DFT results

Compound; Symmetry; Case; Theory; Remark; Result; observed
AgCu3Ba2O4; C2/m; -; PBEsol; without LO-TO splitting; highest optical phonon frequency at Γ 622 cm⁻¹; -
AgF; P63/mmc; -2.4% biaxial strain in the (0001) plane; r²SCAN; -; V/N 14 Å3/atom; unstrained AgF (Fm-3m): volume 14.89 Å³/atom (diffraction)
ordered Sn0.5Ge3.5C; I-4m2; (100) biaxial strain, ε = +2%; r2SCAN+D3(BJ); -; V/N 19 Å3/atom; -
Si; P21/m; at 4 GPa; r²SCAN; -; theoretical minimum vertical band gap 0.395 eV; Si (Fd-3m) at ambient pressure: smallest direct gap 3.4 eV (300 K)
Hg2ZnMgS4; Cm; -; r²SCAN; -; enthalpy of formation -0.8 eV atom⁻¹; -
γ-InSe; R3m; under 6 GPa; PET-OMat-S+D3(BJ) (machine-learned potential); -; "directionally averaged lattice thermal conductivity κL at room temperature 6.970 W m⁻¹ K⁻¹; basal-plane (⊥ c) lattice thermal conductivity at room temperature 7.567 W m⁻¹ K⁻¹; κL along the c axis at room temperature 5.775 W m⁻¹ K⁻¹; mean phonon thermal conductivity κph at room temperature, excluding phonon-isotope scattering 7.082 W m⁻¹ K⁻¹"; "InSe (R3m) at ambient pressure: thermal conductivity 0.76 W/(m K) (along c, 295 K, time-domain thermoreflectance); InSe (γ, R3m) at ambient pressure: thermal conductivity 10.42 W/(m K) (in the basal plane)"
ordered Mg0.25Cd0.75S; C2/m; -; r²SCAN; -; V/N 20 Å3/atom; -
B2 AlPt; -; -; r²SCAN; -; V/N 14 Å3/atom; -